With r²SCAN+rVV10, we obtain for titanium triselenide (P2<sub>1</sub>/m) a cell volume per atom of 21.8 A^3/atom.
Calculations on Na<sub>3</sub>O(NO<sub>2</sub>) (P-42<sub>1</sub>m) with r2SCAN meta-GGA yield a calculated band gap E<sub>g</sub> of 1.25 eV.
Calculations on CaSm<sub>2</sub>CF<sub>4</sub> (R-3m) with r2SCAN meta-GGA yield an E<sub>form</sub> of -3.23 eV per atom.
Calculations on bis(dimethylamino)methylsilane at 100 °C with PySCF (B3LYP, small basis) yield a transition state energy E<sub>TS</sub> on the oxide surface of 0.38 eV, an energy change for the reaction on oxide of -0.69 eV, a log₁₀ of the exposure P·t required to coat the hole, in Pa·s of 8.51 and a decimal logarithm of the fractional coverage on the more slowly coated surface of -11.1.
Calculations on Mn<sub>7</sub>Al<sub>10</sub>Bi<sub>2</sub> (P4/nmm) with r2SCAN meta-GGA (remark: the magnetic order is undecided) yield a maximum atomic magnetic moment μ<sub>max</sub> of 3.18 Bohr magnetons, a magnetization of 0.00 T, a Fermi-level spin polarization magnitude of 0.0 % and an energy by which FM order is favored over the best competing order of -44.2 meV per magnetic atom.
Calculations on WSeBr (R3m) with HSE06 hybrid DFT yield a calculated direct gap E<sub>g</sub>^dir of 1.84 eV.
Calculations on BDMAS (bis(dimethylamino)silane) at 100 °C with B3LYP-D3(BJ) yield an energy change for the reaction on oxide of -0.69 eV.
With r2SCAN meta-GGA, we obtain for Rh3Te4 (C2/m) a cell volume per atom of 22.2 A^3/atom.
With r²SCAN+rVV10, we obtain for double perovskite Pb<sub>2</sub>MgTeO<sub>6</sub> (Fm-3m) a hole effective mass in the heaviest direction of 0.85 m_e, a splitting between the top two valence bands at the VBM of 0.09 eV, a minimum interband spacing to the next-higher band over near-edge electron states of 3.61 eV and a minimum energy spacing between the highest and second-highest valence bands near the band edge of 0.01 eV.
With r²SCAN with independent particles and HSE06's gap, at long wavelengths, we obtain for yttrium monoaluminate (R-3c) (gap: HSE06, wavelength: 589, thickness: 500) a static refractive index in the independent-particle approximation of 1.92 and a long-wavelength birefringence in the independent-particle approximation of 0.045. In the lab, YAlO3 (Pnma) shows a refractive index of 1.95 (298 K, Ce-activated) and a size of the birefringence of 0.017 (single crystal, at 589 nm).
With BEEF-vdW, we obtain for RhPdSb<sub>2</sub> (P2<sub>1</sub>/m) a calculated band gap E<sub>g</sub> of 0.00 eV.
Calculations on ⅔ CN + ⅓ P on the C face of 3C-SiC(111) at −2.5% strain with our DFT code (LDA) yield a grafting energy (ΔE<sub>graft</sub>) of 0.304 eV per site, an ionization potential (IP) of 10.2 eV and an electron affinity χ of 9.05 eV.
Calculations on LaPtP (P6<sub>3</sub>/mmc) with r2SCAN meta-GGA yield an E<sub>form</sub> of -1.55 eV per atom.
Calculations on Mg MOF-74 with Mn on 3 of six sites and F on its rings with r²SCAN-D4 yield an E<sub>bind</sub>(PH<sub>3</sub>) of 65.6 kJ/mol, an E<sub>bind</sub>(CO<sub>2</sub>) of 54.1 kJ/mol, a largest included sphere diameter of 11.5 Å and a maximum diameter of a sphere that can diffuse through of 10 Å.
Calculations on LiAlPH(0001) surface (P3m1) with r²SCAN+rVV10 (remark: perhaps lowered by a distortion) yield a surface energy σ of 0.55 J m⁻².
Calculations on pyrochlore calcium pyroantimonate with r2SCAN meta-GGA yield an E<sub>form</sub> of -2.33 eV per atom.
Calculations on Rb3PS4 (Pnma) with r²SCAN+U ΔSCF, scaled to measurement yield a predicted lowest 4f → 5d excitation energy of Eu²⁺ of 2.75 eV.
With PET-MAD, by classical dynamics, we obtain for Li<sub>6</sub>O<sub>2</sub>Te (Fd-3m) (element: Li, temperature: 600, vacancies: 2) a log₁₀ D<sub>tr</sub> of Li (or upper bound) at 600 K for a vacancy fraction of 2% on its sublattice (universal-potential MD) of -5.89 cm²/s, a base-10 logarithm of the lithium ion conductivity (or its upper limit) at 600 K with 2% vacancies on the lithium sublattice from molecular dynamics using a universal machine-learning potential of -0.59 S/cm and a Li diffusion activation energy E<sub>a</sub> (2% of Li sites vacant, MD with a universal MLIP) of 0.24 eV.
With r2SCAN meta-GGA, we obtain for cubic niobium(III) nitride a net magnetic moment μ of 0.00 Bohr magnetons per atom.
With HSE (33% exact exchange) with charged-cell correction, we obtain for GaP with 20% GaAs, doped with 10^18.95 cm⁻³ Be, grown at 1000 °C with anion share 0.45 an acceptor transition level relative to the VBM of 0.0355 eV.
With r2SCAN meta-GGA, we obtain for CaLuPt (I4/mmm) a cell volume per atom of 25.8 A^3/atom.
Calculations on Ba<sub>2</sub>Ca<sub>2</sub>SnSbF (Cmcm) (ion: Ca, by: vacancy, directions: 1) with r²SCAN (on a learned potential's structures, which DFT didn't relax again where its forces were small, with any size correction from that potential's own relaxations) yield a Ca migration energy E<sub>m</sub> (vacancy mechanism) of 0.44 eV.
Calculations on LaYAl<sub>2</sub>O<sub>6</sub> (P2<sub>1</sub>/c) with r2SCAN meta-GGA yield a volumetric mass density of 5.93 g cm⁻³, a signed distance to the hull of all other phases (positive above) of 14 meV per atom and an atomisation energy per atom of 6.84 eV per atom.
Calculations on Ge in the Si(001) surface at a strain of −1% and As chemical potential Δμ = −0.3 eV with r2SCAN meta-GGA yield a surface energy (E<sub>surf</sub>) of 0.712 J m⁻², a surface-clearing potential of -0.975 eV and a distance from a phase boundary of 0.67 eV.
Calculations on the (110) surface of PbTiO4 (P-421m) with G₀W₀@r²SCAN, with the vacuum from r²SCAN yield a G0W0 ionization potential of 8.08 eV and an electron affinity from one-shot GW of 5.86 eV.
With r2SCAN meta-GGA, we obtain for Mg<sub>2</sub>Pt(011) surface (Fddd) an E<sub>vac</sub> − E<sub>F</sub> of 3.87 eV.
With r2SCAN meta-GGA, we obtain for Heusler Rh<sub>2</sub>ZrSn(110) surface (Fm-3m) a surface energy σ of 1.29 J m⁻².
With r²SCAN+rVV10, we obtain for CsPd<sub>3</sub>Te<sub>2</sub>(0001) surface (P-3m1) (another cut) a surface energy σ of 0.67 J m⁻².
Calculations on Pd<sub>3</sub>Sb (Fm-3m) with r2SCAN meta-GGA yield a volumetric mass density of 11.26 g cm⁻³, a signed distance to the hull of all other phases (positive above) of 57 meV per atom, an atomisation energy per atom of 4.08 eV per atom and a DOS at the Fermi level of 0.44 per eV per atom.
With HSE06 hybrid DFT, we obtain for lead metaantimonate (P-31m) a calculated band gap E<sub>g</sub> of 3.34 eV. When PbSb2O6 (P-31m) is measured, the optical gap is 3.54 eV (taking the edge as indirect, at an unstated temperature, by diffuse reflectance, on a powder).
Calculations on BaIr2Si2 (I4/mmm) with DFT (PBE) yield a cell volume per atom of 20.6 A^3/atom.
With our DFT code (r²SCAN), we obtain for WS<sub>2</sub> grown at 1025 °C (anion share 0.7) with Nb at a doping level of 10^17.5 cm⁻³ (remark: in holes, at the solubility limit) a log₁₀ of the upper limit on doping in cm⁻³ of 20.76.